DFT results

formula  symmetry  case  theory  remark  result  observed
Ba2YInSe5  No. 36  -  DFT (r2SCAN)  -  cohesive energy (Ec) 4.51 eV atom⁻¹  -
calcium tantalum oxynitride (CaTaO2N)  No. 26  -  DFT-PBEsol  -  unit-cell parameter a 7.760 Å; lattice constant b 5.534 Å; unit cell dimension c 5.646 Å  -
sillenite-type Bi12GeO20  -  on the r2SCAN structure  r²SCAN with independent particles and G0W0's gap  -  high-frequency dielectric constant 5.28  -
antifluorite Na2S  Fm-3m  -  revTPSS  -  E_f -1.1 eV atom⁻¹  formation enthalpy = -365 kJ/mol (298 K, thermochemical tables)
SmBiW2O9  No. 62  -  HSE06+D3  4f levels left out  computed Eg 4.3 eV  -
claudetite I (arsenic(III) oxide)  -  on the r2SCAN+rVV10 structure  mBJ  -  computed Eg 4.9 eV  band gap = 4.0 eV (monoclinic)
calciotantite (CaTa4O11)  -  -  BEEF-vdW  -  unit-cell parameter a 6.292 Å; unit cell dimension c 12.364 Å  a = 6.213, c = 12.265 Å (diffraction)
zinc-blende indium arsenide  No. 216  -  r²SCAN+D3  -  E_f -0.4 eV atom⁻¹  formation enthalpy = -56.8 kJ/mol, or -0.294 eV/atom (298 K)
tetragonal bismuth chloride oxide  -  -  HSE06+D3  the highest of several in any direction  LO phonon frequency at Γ 564 cm-1  -
zinc-blende mercury selenide  -  -  RPBE  -  shear modulus (isotropic average) 13.7 GPa; orientation-averaged Young's modulus 36.6 GPa; polycrystalline Poisson's ratio ν 0.330; second-order elastic constant C11 45.9 GPa; second-order elastic constant C12 30.9 GPa; second-order elastic constant C13 30.9 GPa  shear modulus = 14.8 GPa (isotropic average of measured elastic constants), Poisson's ratio = 0.361 (isotropic average of measured elastic constants), C11 = 59.5 GPa (300 K, 10 MHz ultrasonic pulse-echo), C12 = 46.4 GPa (ultrasonic)
CsTi3Bi5  No. 191  -  r²SCANh  -  unit-cell parameter a 5.782 Å; unit cell dimension c 9.758 Å  -
potassium ferrite (KFeO2)  No. 61  -  hybrid DFT (HSE06)  -  computed minimum vertical gap between the valence and conduction bands 4.76 eV  -
bytízite (Cu3SbSe3)  -  -  HSEsol  -  E_f -0.3 eV atom⁻¹  formation enthalpy = -164 kJ/mol, or -0.2428 eV/atom (298 K, EMF)
lithium azide (LiN3)  No. 12  -  HSEsol  -  bulk modulus 39 GPa  bulk modulus = 19.1 GPa (equation of state)
L21 Cu2MnIn  -  -  r²SCAN0  -  volume 15 A^3/atom  volume = 15.02 Å³/atom (diffraction)
sodium tungstate (Na2WO4)  No. 227  -  optB88-vdW  -  volume 14 A^3/atom  volume = 13.59 Å³/atom (298 K, diffraction)